formula & space group & system & experiment & method & remark & result \\
\hline
CdHgCs$_{2}$Cl$_{6}$ & Fm$\bar{3}$m & - & - & r2SCAN+rVV10 & - & calculated band gap 1.06 eV \\
KLi3Br4 & Pmn21 & - & - & DFT-r2SCAN & - & net magnetic moment μ 0.00 μB per atom \\
NOCl2 & P21 & - & - & r2SCAN+D4 & - & V/N 22.1 Å³/atom \\
cubic NbC (100) surface & - & - & NbC (Fm-3m): work function 3.8 eV & DFT-r2SCAN & - & WF 3.65 eV \\
NbAgO$_{3}$ & R$\bar{3}$ & - & NbAgO3 (Pbcm): volume 12.15 Å³/atom (292 K, diffraction) & r2SCAN+U & - & V/N 13.5 Å³/atom \\
CoCeGe & P4/nmm & - & - & DFT-r2SCAN & - & spontaneous magnetization 0.04 T; Fermi-level spin polarization magnitude 43 % \\
In$_{3}$Zr & I4/mmm & - & - & DFT-r2SCAN & - & ρ$_{calc}$ 8.12 g/cm³; decomposition energy (negative if stable) -12 meV/atom; cohesive energy (E$_{coh}$) 3.55 eV per atom; DOS at the Fermi level 0.28 per eV per atom \\
Hg$_{2}$CsCl$_{5}$ & C2/m & - & - & r2SCAN+rVV10 & - & V/N 29.3 Å³/atom \\
Ni$_{4}$ScP$_{2}$ & P4$_{2}$/mnm & - & - & DFT-r2SCAN & - & V/N 12.0 Å³/atom \\
Pt$_{2}$PI & P$\bar{4}$m2 & - & - & rev-vdW-DF2 & - & net magnetic moment μ 0.00 μB per atom \\
Be$_{4}$VTa & P$\bar{6}$m2 & - & - & DFT-r2SCAN & - & net magnetic moment μ 0.00 μB per atom \\
TlBr & Cmcm & - & TlBr (Pm-3m): cohesive energy 2.4 eV per atom; TlBr (phase not stated): density 7.6623 g/cm³ (single crystal, 100 K) & DFT-PBE & - & ρ$_{calc}$ 6.42 g/cm³; decomposition energy (negative if stable) 21 meV/atom; cohesive energy (E$_{coh}$) 2.55 eV per atom \\
Mn$_{2}$OSe & P$\bar{4}$m2 & - & - & DFT-r2SCAN & - & net magnetic moment μ 0.00 μB per atom \\
CuAl2-type NiZr$_{2}$ & - & - & density 7.234 g/cm³ (single crystal, 293 K) & DFT-PBE & - & ρ$_{calc}$ 7.23 g/cm³; cohesive energy (E$_{coh}$) 6.05 eV per atom; DOS at the Fermi level 1.11 per eV per atom \\
hexagonal GeSb2Te4 & R-3m & - & - & DFT-HSE06 & - & calculated direct band gap 0.42 eV \\
ScCaNaF$_{6}$ & C2/c & - & - & DFT-r2SCAN & - & V/N 12.3 Å³/atom \\
TlRbSe$_{2}$ & I4/mcm & start: r²SCAN & - & G₀W₀@r2SCAN & - & smallest vertical quasi-particle gap at the G₀W₀ level with an r²SCAN reference 2.33 eV; smallest vertical gap minus band gap by single-shot GW on r2SCAN orbitals 0.03 eV \\
GaLu$_{3}$O$_{6}$ & Cmc2$_{1}$ & - & - & DFT-r2SCAN & - & V/N 12.5 Å³/atom \\
PtKSbTe$_{4}$ & P2/m & without spin polarization & - & DFT-r2SCAN & - & formation enthalpy -0.42 eV per atom \\
CrKH$_{3}$ & Pm$\bar{3}$m & - & - & DFT-r2SCAN & - & formation enthalpy -0.16 eV per atom \\
Ga$_{2}$Cd$_{2}$Sm & Pmma & - & - & DFT-r2SCAN & 4f moments left out & net magnetic moment μ 0.00 μB per atom \\
MoKF$_{4}$ & P2$_{1}$/c & - & - & r2SCAN+U & the magnetic order is undecided & net magnetic moment μ 0.00 μB per atom \\
NiFe$_{4}$P & P$\bar{3}$m1 & double counting: fixed, kelvin: 600 & - & PBEsol+DMFT at 600 K with a fixed double counting, paramagnetic & - & calculated paramagnetic-phase band gap from dynamical mean-field theory 0.0 eV; largest long-time local moment (z component, paramagnetic DMFT) 2.4 Bohr magnetons; maximum instantaneous local moment along a single axis (DMFT) 2.63 Bohr magnetons \\
Sn$_{2}$NbTh$_{3}$Ge$_{3}$ & P6$_{3}$/mcm & - & - & DFT-r2SCAN & - & V/N 24.4 Å³/atom \\